## TaLi<sub>2</sub>AsO<sub>6</sub> (R3)
r2SCAN meta-GGA results
calculated lowest direct bandgap: 3.481 eV

## ordered W<sub>0.25</sub>Mo<sub>0.75</sub>S<sub>2</sub> (Imm2)
GFN1-xTB (tight binding) results
remark: doubtful
harmonic mean of the directional hole effective masses: 1.191 m_0

## hafnium zirconium tin oxide HfZrSn<sub>2</sub>O<sub>8</sub> (I-4)
DFT (PBEsol) results
mean atomic volume: 11.3 Å³ per atom

## PbBi2TiO6 (R3), -1% biaxial strain in the (0001) plane
LDA+U results
harmonic mean of the directional hole effective masses: 1.022 m_0
ΔE vs. the undeformed cell: 1.790 meV per atom
mean biaxial stress (tension positive): -1.902 GPa

## ordered In<sub>0.5</sub>Ga<sub>0.5</sub>N (P3m1), -2% biaxial strain parallel to (0001)
HSE06@PBE results
calculated lowest direct bandgap: 1.346 eV
measured: In0.5Ga0.5N (alloy, wurtzite, P63mc): band gap 1.75 eV (film, 295 K, optical absorption)

## cesium silver titanium sulfide Cs<sub>2</sub>Ag<sub>2</sub>TiS<sub>4</sub> (P4<sub>2</sub>/mcm)
DFT (PBEsol) results
remark: without LO-TO splitting
highest Γ-point phonon frequency: 425 cm-1

## Zn2STe (P3m1)
DFT (PBE) results
E<sub>f</sub>: -0.46 eV atom⁻¹

## hafnium vanadium aluminum carbide Hf<sub>3</sub>V<sub>3</sub>Al<sub>6</sub>C<sub>10</sub> (P-3m1)
PET-OMat-S (machine-learned potential) results
E<sub>f</sub>: -0.40 eV atom⁻¹

## ordered Sn<sub>0.5</sub>Si<sub>0.5</sub>O<sub>2</sub> (I4<sub>1</sub>md), uniaxial strain ε = -0.5% along [001]
MACE-MPA-0 (machine-learned potential) results
ΔE vs. the undeformed cell: 0.346 meV per atom
axial stress under uniaxial loading (tensile positive): -2.147 GPa

## scandium gallium oxide ScGaO<sub>3</sub> (Cm), same cell size and shape as InGaO<sub>3</sub>
MACE-MPA-0+D3(BJ) (machine-learned potential) results
remark: without LO-TO splitting
highest Γ-point phonon frequency: 675 cm-1

## Mo (I4/mmm)
DFT (PBE) results
mean density of states in a window of roughly ±0.4 eV centred on E<sub>F</sub>: 0.969 states/eV per atom

## alpha-BeCl2 (Ibam), -1% biaxial strain in the (100) plane
HSE06 hybrid DFT results
calculated lowest direct bandgap: 8.084 eV

## PbSrTi2O6 (P4/mmm), at 20 GPa
revPBE results
mean atomic volume: 11.4 Å³ per atom

## scandium aluminum oxide ScAl<sub>3</sub>O<sub>6</sub> (R3)
SevenNet-l3i5+D3(BJ) (machine-learned potential) results
elastic modulus C<sub>44</sub>: 114.9 GPa
polycrystalline Poisson's ratio ν (Hill average): 0.274
v<sub>L</sub> (polycrystal): 9.712 km s⁻¹
polycrystalline shear wave velocity: 5.417 km s⁻¹
Debye temperature derived from elastic moduli: 854.5 K

## ordered Sc<sub>0.5</sub>Al<sub>0.5</sub>N (P4/mmm), [100], [001] shear strain component = +4.5%
SCAN results
harmonic mean of the directional hole effective masses: 0.351 m_0
ΔE vs. the undeformed cell: 14.18 meV per atom
τ: 9.861 GPa

## SnZnCu<sub>2</sub>S<sub>3</sub>Se (P1), ε = +3.6% along [010], all other strain components zero
r2SCAN meta-GGA results
average nearest-neighbour interatomic distance: 2.365 Å
d<sub>min</sub>(Zn–first shell): 2.367 Å
distance from zinc to the furthest atom in its first coordination sphere: 2.474 Å

## α-V<sub>2</sub>O<sub>5</sub>, pressurized to 2 GPa
PBE+D3(BJ) results
a-axis lattice constant: 3.541 Å
lattice constant b: 11.65 Å
D<sub>calc</sub>: 3.485 g cm⁻³
average nearest-neighbour interatomic distance: 1.700 Å
d<sub>min</sub>(O–first shell): 1.596 Å
distance from oxygen to the furthest atom in its first coordination sphere: 2.050 Å
measured: V2O5 (Pmmn): a = 3.545, b = 11.498, c = 4.345 Å (diffraction, on the paper's own axes); V2O5 (Pmmn) at ambient pressure: density 3.357 g/cm³

## hafnium niobium oxide Hf<sub>3</sub>NbO<sub>8</sub> (Cmmm)
MACE-MPA-0 (machine-learned potential) results
mean atomic volume: 10.8 Å³ per atom

## manganese zinc selenide MnZnSe<sub>2</sub> (P3m1), -0.8% biaxial strain parallel to (11-20)
DFT (PBEsol) results
a-axis lattice constant: 4.027 Å
cell parameter along the c axis: 6.588 Å
D<sub>calc</sub>: 4.953 g cm⁻³
average nearest-neighbour interatomic distance: 2.454 Å
d<sub>min</sub>(Se–first shell): 2.435 Å
distance from selenium to the furthest atom in its first coordination sphere: 2.496 Å
measured: unstrained Zn0.5Mn0.5Se (alloy, wurtzite, P63mc): density 4.7869 g/cm³ (X-ray density, X-ray diffraction)

## In<sub>8</sub>TeS<sub>3</sub>Se<sub>4</sub> (P3m1), uniaxial strain ε = +2% along [1-100]
r²SCAN+D3(BJ) results
a-axis lattice constant: 4.060 Å
cell parameter along the c axis: 33.39 Å
D<sub>calc</sub>: 5.145 g cm⁻³
average nearest-neighbour interatomic distance: 2.629 Å
d<sub>min</sub>(Se–first shell): 2.643 Å
distance from selenium to the furthest atom in its first coordination sphere: 2.656 Å

## ReSeO<sub>6</sub> (P6/mmm), pressurized to 4.5 GPa
r²SCAN+rVV10 results
remark: doubtful
mean density of states in a window of roughly ±0.4 eV centred on E<sub>F</sub>: 0.201 states/eV per atom

## tantalum silicide TaSi<sub>2</sub> (P6/mmm)
PET-OMAD-S (machine-learned potential) results
E<sub>f</sub>: -0.06 eV atom⁻¹
measured: TaSi2 (hexagonal, P6222): formation enthalpy -119.2 kJ/mol, or -0.4118 eV/atom

## Cs2CdPbBr6 (Fm-3m), +1% biaxial strain in the (001) plane
DFT (PBEsol) results
harmonic mean of the directional hole effective masses: 0.492 m_0
ΔE vs. the undeformed cell: 1.147 meV per atom
mean biaxial stress (tension positive): 0.522 GPa

## RuLiGa2 (Fm-3m)
DFT (PBEsol) results
elastic modulus C<sub>44</sub>: 95.48 GPa
polycrystalline Poisson's ratio ν (Hill average): 0.338

## LaCsP<sub>2</sub>O<sub>7</sub> (P4/mmm)
DFT (PBE) results
E<sub>f</sub>: -2.08 eV atom⁻¹

## hcp Co (P6<sub>3</sub>/mmc)
vdW-DF results
wavenumber of the lowest-lying optical phonon at the Brillouin zone centre (negative if imaginary): 115.7 cm-1

## CoCu2Al (R3m)
EAM (force field) results
wavenumber of the lowest-lying optical phonon at the Brillouin zone centre (negative if imaginary): 60.39 cm-1

## yttrium indium oxide YInO<sub>3</sub> (R32)
DFT (PBEsol) results
a-axis lattice constant: 5.608 Å
cell parameter along the c axis: 14.97 Å
D<sub>calc</sub>: 6.150 g cm⁻³
average nearest-neighbour interatomic distance: 2.176 Å

## MgZn2O3 (P63mc)
rigid-ion Morse (force field) results
E<sub>rel</sub> (reference: P3m1 ordering, 33% unlike pairs): -0.006 meV per atom

## In<sub>3</sub>Se<sub>2</sub>S, 2D form
PBE0@PBE results
calculated E<sub>gap</sub>: 2.97 eV

## Al<sub>6</sub>PAs<sub>3</sub>Sb<sub>2</sub> (P3m1), +0.8% biaxial strain parallel to (10-10)
SevenNet-l3i5 (machine-learned potential) results
ΔE vs. the undeformed cell: 1.049 meV per atom
mean biaxial stress (tension positive): 0.834 GPa

## Mo<sub>6</sub>SiAs (Pm-3)
DFT (PBE) results
mean atomic volume: 15.0 Å³ per atom